Calculated properties

Within PBEsol+DMFT at 600 K with J = 0.5 eV and a fixed double counting, ScTi4CoPd14 (P4/mmm) (j: 0.5, double counting: fixed, bands: pbesol, kelvin: 600) is found to have a relative DMFT spectral weight of the magnetic ions at the poorer gap edge (taken as 0 for no gap or a gap set by a wide band) of 0.00 %.

Within r2SCAN+rVV10, As3Co2Cu3Ni (P2_1/m) is found to have a theoretical density of 8.55 g/cm^3, an energy above the convex hull of competing phases of 43 meV atom⁻¹, an E_coh of 4.19 eV atom⁻¹ and a DOS at the Fermi level of 0.36 per eV per atom.

Mg6O8Ru (Fm-3m) was studied in DFT-r2SCAN, where its formation energy per atom equals -2.58 eV atom⁻¹.

Within DFT-r2SCAN, CNV2 (P6_3/mmc) is found to have a shear modulus G of 206 GPa and a Young modulus of 511 GPa.

Cu2FNO4 (Fdd2) was studied in r2SCAN+rVV10, where its cell volume per atom equals 10.9 Å3/atom.

Nb2O5Zr (R-3) was studied in DFT-r2SCAN, where its formation energy per atom equals -2.99 eV atom⁻¹.

cubic Laves phase Ni2Zr was studied in DFT-r2SCAN, where its bulk modulus B equals 181 GPa.

FeBe4Si (F-43m) was studied in DFT-r2SCAN, where its formation energy per atom equals -0.16 eV atom⁻¹.

Within r2SCAN+rVV10, CrCuPt3S5 (Imm2) is found to have a cell volume per atom of 18.4 Å3/atom.

Li5NbO4 (P2_1/m) was studied in DFT-r2SCAN, where its theoretical density equals 3.74 g/cm^3, its energy above the convex hull of competing phases equals 61 meV atom⁻¹ and its E_coh equals 4.74 eV atom⁻¹.

Within DFT-r2SCAN, a (100) slab of beta-cristobalite O2Si (I-42d) is found to have a valence band maximum below the vacuum level of 8.67 eV. As measured, O2Si (amorphous) has an ionisation energy of 9.4 eV.

CuBe4O5 (Ama2) was studied in r2SCAN+U, where its cell volume per atom equals 7.5 Å3/atom.

ErO5SbZr (C2/c) was studied in r2SCAN+rVV10 (remark: 4f moments left out), where its net magnetization equals 0.00 μ_B/atom.

Within DFT-r2SCAN, a (201) slab of lautite (AsCuS) (Pnma) is found to have a vacuum work function of 4.61 eV.

Cr6PdGa4 (Cmc21) was studied in DFT-r2SCAN, where its net magnetization equals 0.00 μ_B/atom.

Within r2SCAN+rVV10, HfO5SnZr (P2_1/c) is found to have a formation energy per atom of -3.21 eV atom⁻¹.

Within diffusion Monte Carlo on cohesion (with LDA's fixed nodes), BaCaCl4F16 (I-4) is found to have an E_coh (DMC) of 2.38 eV atom⁻¹.

BiLuO6Sn (P-1) was studied in r2SCAN+rVV10, where its theoretical density equals 8.91 g/cm^3 and its E_coh equals 5.21 eV atom⁻¹.

FeLi16NbO41Si8Ti6 (Pm) was studied in DFT-r2SCAN, where its bulk modulus B equals 108 GPa.

Within DFT-r2SCAN, HfMnP (Pnma) is found to have a net magnetization of 0.69 μ_B/atom. In experiments on it, the saturation moment per atom is 0.6667 μB (orthorhombic TiNiSi-type, 2 K, magnetometry).

A (105) slab of FeMn2S3 (I-4m2) was studied in DFT-r2SCAN (remark: may be polar), where its surface energy γ equals 0.83 J/m^2.

Within DFT-r2SCAN, FeS (C2/c) is found to have a formation energy per atom of -0.47 eV atom⁻¹. When FeS (phase not stated) is measured, the formation enthalpy is -95.06 kJ/mol, or -0.4926 eV/atom (298 K).

β-Ge3N4 was studied in r2SCAN, under hydrostatic pressure, where its bulk modulus B under hydrostatic conditions equals 199 GPa.

Within DFT-r2SCAN, C2MoSi (R3m) is found to have a bulk modulus B of 273 GPa.